Simulation summary

Within r2SCAN, RuTa₅ (space group No. 123) is found to have a volume of 17.2 Å³/atom. Within PET-MAD-S 1.6 (machine-learned potential), Sn2Ge3STe4 (space group Cm) is found to have a volume of 29.9 Å³/atom. Al₅Mo (space group No. 155) was studied in PBEsol, where its volume equals 15.2 Å³/atom. When Al5Mo (R-3c) is measured, the volume is 15.47 Å³/atom (diffraction). Within r2SCAN+rVV10, Nb₂PtS₈Sn (space group No. 6) is found to have a volume of 20.5 Å³/atom. full-Heusler HfNi₂Sn (space group No. 225) was studied in r2SCAN, where its volume equals 15.1 Å³/atom. Measurements on it find a volume of 15.19 Å³/atom (diffraction). Au₃CaSn₃ (space group No. 11) was studied in PET-MAD-S 1.6 (machine-learned potential), where its volume equals 23.8 Å³/atom. Within r2SCAN, InLa₂Zn₂ (space group No. 127) is found to have a volume of 25.6 Å³/atom. FeNi₆Pd₂ (space group No. 12) was studied in EAM (force field), where its volume equals 12.0 Å³/atom. Ti4Ag3AuZn8 (space group I4/mmm) was studied in PBEsol, where its volume equals 15.3 Å³/atom. Within SOGGA, Hg₂IN (space group No. 194) is found to have a volume of 27.9 Å³/atom. GeTe (space group No. 156) was studied in rVV10, where its volume equals 32.1 Å³/atom. Experiment gives GeTe (Fm-3m) a volume of 27.16 Å³/atom (diffraction). Mg₅Ni (space group No. 123) was studied in PET-OMat-S (machine-learned potential), where its volume equals 19.6 Å³/atom. CsAuF6 (space group R-3m) was studied in HSE06, where its volume equals 19.8 Å³/atom. GeS₄Sc₅ (space group No. 87) was studied in r2SCAN+D3(BJ)-ATM, where its volume equals 18.1 Å³/atom. Within MACE-MPA-0 (machine-learned potential), BaMgSi (space group No. 62) is found to have a volume of 28.1 Å³/atom. Measurements on BaMgSi (P4/nmm) find a volume of 27.88 Å³/atom (diffraction). W3VSe5Te3 (space group Pm) was studied in r2SCAN+D3(BJ), where its volume equals 22.4 Å³/atom.